First-principles data

clinopyroxene MgGeO3 (C2/c) by hybrid DFT (HSE06) => atomic volume 11 Å^3/atom; vs experiment: volume = 10.88 Å³/atom (293 K, diffraction)
OsAsSe (P21/c) by DFT (r2SCAN) => atomic volume 18 Å^3/atom
Zr2MoIn (Fm-3m) by DFT (r2SCAN) => atomic volume 20 Å^3/atom
Sm2Cd7 (P-3m1) by DFT (r2SCAN) => atomic volume 23 Å^3/atom
Ba16CeHf7O32 (P4/mmm) by PBE0 => atomic volume 17 Å^3/atom
rock-salt MgS by r2SCAN+rVV10 => atomic volume 17 Å^3/atom; vs experiment: volume = 17.61 Å³/atom (diffraction)
orthorhombic Cd2SnO4 by DFT (r2SCAN) => atomic volume 13 Å^3/atom; vs experiment: volume = 12.51 Å³/atom (diffraction)
Zr5CSb3 (P6_3/mcm) by DFT (r2SCAN) => atomic volume 20 Å^3/atom
Nd3Ni3Bi4 (I-43d) by DFT (r2SCAN) => atomic volume 24 Å^3/atom
Zr8O7Se9 (R3), no spin by r2SCANh => atomic volume 18 Å^3/atom
ZnV3O8 (Iba2) by DFT (r2SCAN) => atomic volume 12 Å^3/atom; vs experiment: volume = 12.44 Å³/atom (diffraction)
ZrNCl (R-3m) by r2SCAN+rVV10 => atomic volume 17 Å^3/atom; vs experiment: volume = 17.29 Å³/atom (diffraction)
Ge3P4 (P-43m) by DFT (r2SCAN) => atomic volume 20 Å^3/atom
Ag16Cu8PdO4(PO4)7 (P1) by DFT (r2SCAN) => atomic volume 13 Å^3/atom
NaBiO2 (C2/c) by DFT (r2SCAN) => atomic volume 16 Å^3/atom; vs experiment: volume = 15.60 Å³/atom (diffraction)
Sr3Nb2O7 (I4/mmm) by DFT (r2SCAN) => atomic volume 14 Å^3/atom